NaMg4PAs2 (P4/mmm) | HSE06 | volume: 24 Å³/atom
NbI5 (P-1), at 6 GPa | PET-OMat-S+D3(BJ) (machine-learned potential) | volume: 30 Å³/atom
Au7Ru (Fm-3m) | r²SCAN | volume: 17 Å³/atom
Ti (R-3m), +1.6% uniaxial deformation along [1-100] | MEAM (force field) | volume: 18 Å³/atom; vs experimental value: unstrained Ti (P63/mmc): volume 17.66 Å³/atom (diffraction)
MoWN2 (R-3m) | PBEsol | volume: 10 Å³/atom
SnAl3IrY3Ge (P-6) | r²SCAN | volume: 21 Å³/atom
Ag5Pt3 (P4/mmm) | rMS-RPBEl | volume: 16 Å³/atom
ZrHf2S (Cmcm) | BEEF-vdW | volume: 19 Å³/atom
Lu2O (P-3m1) | r²SCAN | volume: 19 Å³/atom
In5NSb4 (R3m) | PET-OMat-S (machine-learned potential) | volume: 32 Å³/atom
CuCoTi (I4mm), at 5 GPa | r²SCAN | volume: 12 Å³/atom
Tl2BeGeTe4 (I-42m), ordered I-42m structure with 33% unlike-atom pairs | r²SCAN | volume: 30 Å³/atom
Au4Ti (I4/m), -1.5% uniaxial deformation along [110] | r²SCAN | volume: 17 Å³/atom
α-MoB2 (P6/mmm), +1% uniaxial strain along [1-100] | HSE06 | volume: 9 Å³/atom; vs experimental value: unstrained MoB2 (P6/mmm): volume 8.14 Å³/atom (diffraction)
MgGaInO4 (R3m), ε_biax = -0.8% in the (0001) plane | optB88-vdW | volume: 12 Å³/atom
Cu3NiCo4 (R-3m) | EAM (force field) | volume: 11 Å³/atom